{"compound": "CuPN2", "space_group": "I-42d", "system": "+1.6% biaxial strain parallel to (100), zero out-of-plane strain", "method": "TASK", "electron band mass [m_0]": 0.39}
{"compound": "MgCu7S5Se3", "space_group": "P3m1", "system": "+1.5% biaxial strain in the (0001) plane", "method": "PET-MAD-S 1.6 (machine-learned potential)", "elastic strain energy [meV atom⁻¹]": 2.947, "average of the two in-plane principal stresses (tension taken as positive) [GPa]": 1.639}
{"compound": "Al2B6N5P3", "space_group": "P3m1", "system": "-1% uniaxial strain along [1-100]", "method": "TM", "computed band gap Eg [eV]": 0.00}
{"compound": "Mo2WN", "space_group": "P63/mmc", "method": "DFT-PBEsol", "mean atomic volume [Å³/atom]": 13.0}
{"compound": "WGaInO6", "space_group": "P-31c", "system": "-1% axial strain in the [0001] direction", "method": "hybrid DFT (HSE06)", "lattice parameter a [angstrom]": 5.076, "c-axis length [angstrom]": 9.153, "D_calc [g/cc]": 7.550, "nearest-neighbor distance averaged over all atoms [angstrom]": 1.952, "d_min(W–first shell) [angstrom]": 1.914, "distance from W to its farthest first-shell neighbor [angstrom]": 1.914}
{"compound": "K2UF6", "space_group": "P-62m", "method": "mBEEF", "total magnetic moment per atom [μ_B/atom]": 0.22}
{"compound": "SnIn3Sc3Se8", "space_group": "R-3m", "system": "under 2 GPa pressure", "method": "DFT-PBEsol", "mean atomic volume [Å³/atom]": 24.4}
{"compound": "C12H8N2O4", "space_group": "P-1", "method": "DFT (LDA)", "electron band mass [m_0]": 0.95}
{"compound": "ZnCu2GeSTe3", "space_group": "Cm", "method": "DFT (r2SCAN)", "d_min(Cu–first shell) [angstrom]": 2.271, "distance from Cu to its farthest first-shell neighbor [angstrom]": 2.584}
{"compound": "UCuSn", "space_group": "P63/mmc", "system": "+1% biaxial strain in the (0001) plane", "method": "PBEsol+SOC", "near-Fermi-level density of states (DOS, window half-width ≈ 0.2 eV) [states/eV per atom]": 1.554, "max. atomic spin moment ms [μ_B]": 2.157, "highest atom-resolved orbital moment mL in absolute value [μ_B]": 1.068}
{"compound": "ZnMo", "space_group": "I4/mmm", "system": "-1% (100) biaxial strain", "method": "DFT (r2SCAN)", "mean atomic volume [Å³/atom]": 14.7}
{"compound": "AgKC2", "space_group": "P42/mmc", "method": "PET-OMAD-S (machine-learned potential)", "stiffness matrix element C44 [GPa]": 0.86, "Poisson's ratio (Voigt–Reuss–Hill average)": 0.315}
{"compound": "CuMoTi6", "space_group": "Pmmm", "method": "r2SCAN+SOC", "near-Fermi-level density of states (DOS, window half-width ≈ 0.2 eV) [states/eV per atom]": 1.242}
{"compound": "P2Se3", "space_group": "P-3m1", "method": "vdW-DF3-opt2", "softest optical mode frequency at q = 0 (negative if unstable) [cm-1]": 58.81}
{"compound": "In3B3N4P2", "space_group": "Amm2", "method": "rev-vdW-DF2", "mean atomic volume [Å³/atom]": 15.6}
{"compound": "KIrTe2", "space_group": "R-3m", "method": "MACE-MPA-0 (machine-learned potential)", "stiffness matrix element C44 [GPa]": 14.82, "Poisson's ratio (Voigt–Reuss–Hill average)": 0.281, "polycrystalline longitudinal elastic wave velocity vl [km s⁻¹]": 3.100, "vt (polycrystal) [km s⁻¹]": 1.712, "elastic Debye temperature θD [K]": 185.7}
{"compound": "WNb11", "space_group": "Immm", "system": "under 5 GPa pressure", "method": "DFT-PBEsol", "mean atomic volume [Å³/atom]": 16.9}
{"compound": "Rb2K2Cd2SnSi", "space_group": "Amm2", "method": "DFT (r2SCAN)", "lattice parameter a [angstrom]": 6.530, "b-axis length [angstrom]": 10.97, "c-axis length [angstrom]": 8.385, "D_calc [g/cc]": 3.433, "nearest-neighbor distance averaged over all atoms [angstrom]": 3.151}
{"compound": "LiPt3Sr2As4", "space_group": "P-4m2", "method": "DFT (r2SCAN)", "mean atomic volume [Å³/atom]": 20.0}
{"compound": "BiAs7S12", "space_group": "Pm", "method": "r2SCAN+D3(BJ)", "electron band mass [m_0]": 0.37}
{"compound": "GaSe2", "space_group": "P1", "system": "+0.8% axial strain in the [100] direction", "method": "hybrid DFT (HSE06)", "electron band mass [m_0]": 0.24}
{"compound": "TiCaF6", "space_group": "Fm-3m", "method": "DD-r2SCANH", "computed smallest valence-to-conduction band gap at the same k-point [eV]": 10.78}
{"compound": "CuPtZr4", "space_group": "I422", "system": "+2% biaxial strain parallel to (100), zero out-of-plane strain", "method": "BEEF-vdW", "near-Fermi-level density of states (DOS, window half-width ≈ 0.2 eV) [states/eV per atom]": 1.178, "elastic strain energy [meV atom⁻¹]": 11.88, "average of the two in-plane principal stresses (tension taken as positive) [GPa]": 4.677}
{"compound": "InAu6Sb", "space_group": "Pmm2", "system": "+3% [100] uniaxial strain, lateral dimensions fixed", "method": "hybrid DFT (HSE06)", "remark": "doubtful: the k-mesh, or the interpolation on it, may be too coarse", "near-Fermi-level density of states (DOS, window half-width ≈ 0.2 eV) [states/eV per atom]": 0.266}
{"compound": "Ga4N3P", "space_group": "Amm2", "method": "DFT-PBEsol", "formation enthalpy [eV atom⁻¹]": -0.34}
{"compound": "K2O", "space_group": "R-3m", "method": "SevenNet-0 (machine-learned potential)", "stiffness matrix element C11 [GPa]": 27.00, "stiffness matrix element C12 [GPa]": 5.42, "stiffness matrix element C13 [GPa]": 0.00, "stiffness matrix element C33 [GPa]": -0.01, "stiffness matrix element C44 [GPa]": 0.00}
{"compound": "Ba2MnWO6", "space_group": "Fm-3m", "system": "at 10 GPa", "method": "DFT-PBEsol", "max. atomic spin moment ms [μ_B]": 3.587, "measured": "Ba2MnWO6 (cubic double perovskite, Fm-3m) at ambient pressure: ordered moment 4.5 μB (for Mn, 2 K, neutron powder diffraction)"}
{"compound": "HfFeIr2Co2Al2", "space_group": "P-4m2", "method": "MACE-MPA-0 (machine-learned potential)", "mean atomic volume [Å³/atom]": 13.9}
{"compound": "YBaSe2F", "space_group": "P4/mmm", "method": "PET-MAD-S 1.6+D3(BJ) (machine-learned potential)", "mean atomic volume [Å³/atom]": 27.0}
{"compound": "Ga2In3P2As3", "space_group": "Imm2", "system": "-3.6% (010) biaxial strain", "method": "PET-OMat-S (machine-learned potential)", "mean atomic volume [Å³/atom]": 24.8}
{"compound": "HgSnS2", "space_group": "P3m1", "method": "DFT-PBEsol", "remark": "doubtful: the cell is unstable against strain in DFT", "stiffness matrix element C11 [GPa]": 78.73, "stiffness matrix element C12 [GPa]": 23.37, "stiffness matrix element C13 [GPa]": 4.67, "stiffness matrix element C33 [GPa]": 14.88, "stiffness matrix element C44 [GPa]": -3.06}
{"compound": "Ga5N3As2", "space_group": "C2", "method": "DFT (r2SCAN)", "mean atomic volume [Å³/atom]": 15.1}